1. eitelite C2MgNa2O6: DFT (PBE) average volume per atom 10.9 Å^3/atom [experiment: volume 10.54 Å³/atom (diffraction)]
2. orthorhombic O4ReTi (Cmmm): r2SCAN meta-GGA E_f -2.40 eV atom⁻¹
3. cobalt blue (Al2CoO4), double counting: following, kelvin: 1200: PBEsol+DMFT at 1200 K spectral weight on magnetic ions normalised to the total at the poorer edge of the DMFT energy gap, assigned 0 if there is no gap or a broad band sets it 81 %
4. half-Heusler LuPdSb: r2SCAN meta-GGA density 9.83 g/cm³, decomposition energy (negative if stable) -168 meV atom⁻¹, cohesive energy 4.83 eV atom⁻¹
5. rhombohedral AsGaO3 (R-3), orbitals: As Ga O: r2SCAN+rVV10 area-normalized exfoliation energy 15.4 meV/Å^2, monolayer VBM As(s) fraction 15 %, As p-orbital character of the VBM in the freestanding monolayer 19 %, monolayer VBM Ga(s) fraction 0.0 %, Ga p-orbital character of the VBM in the freestanding monolayer 0.0 %, monolayer VBM O(s) fraction 0.0 %
6. tetragonal FOV (P4_12_12): r2SCAN+rVV10 magnetic moment per atom 0.67 μ_B/atom
7. hexagonal GeMnNi (P-62m): DFT (PBE) E_f -0.23 eV atom⁻¹
8. orthorhombic BCaFeO4 (Ama2): r2SCAN meta-GGA average volume per atom 11.2 Å^3/atom
9. monoclinic CoF6Fe (P2/c): r2SCAN+U average volume per atom 12.3 Å^3/atom
10. rhombohedral FeMg2O6Ru (R3): r2SCAN+U computed minimum direct band gap 1.62 eV
11. orthorhombic Cl6NiRbW (Pmma): r2SCAN+U+rVV10 magnetic moment per atom 0.56 μ_B/atom
12. hexagonal Bi2Ir3Pb (P6/mmm): r2SCAN meta-GGA compression modulus 129 GPa
13. tetragonal C2NaO6Y (P-4m2): r2SCAN meta-GGA average volume per atom 17.8 Å^3/atom
14. orthorhombic CsCuSe (Cmcm): r2SCAN meta-GGA density 3.72 g/cm³
15. cubic HoPt2 (Fd-3m): DFT (PBE) (remark: 4f levels left out) computed E_gap 0.00 eV
16. NdPt2B (P6222): DFT (PBE) (remark: 4f levels left out) computed E_gap 0.00 eV
17. rhombohedral LaNaS2 (R3m): an optimally tuned hybrid with spin-orbit coupling computed E_gap 4.07 eV
18. monoclinic CrKO6Sn2 (P2/m): HSE06 hybrid DFT bandgap calculated with the HSE06 hybrid functional 3.04 eV
19. cubic BaFe4O7Y (F-43m): r2SCAN meta-GGA density 5.16 g/cm³, decomposition energy (negative if stable) 120 meV atom⁻¹, cohesive energy 5.56 eV atom⁻¹, density of states at the Fermi level 0.24 per eV per atom
20. orthorhombic CuF7Ti (Imma): r2SCAN meta-GGA computed minimum direct band gap 1.74 eV
21. KFeF4 (Cmcm): r2SCAN+U average volume per atom 15.3 Å^3/atom [experiment: KFeF4 (Pmn21): volume 15.11 Å³/atom (diffraction)]
22. orthorhombic CrPuS3 (Pnma): r2SCAN meta-GGA E_f -1.60 eV atom⁻¹
23. tetragonal Cl4MoRb2 (I4/mmm): r2SCAN+rVV10 computed minimum direct band gap 2.16 eV
24. Na2SeO3 (P63): DFT (PBE) density 3.28 g/cm³, cohesive energy 3.78 eV atom⁻¹ [experiment: Na2SeO3 (monoclinic, P21/c): density 3.4 g/cm³]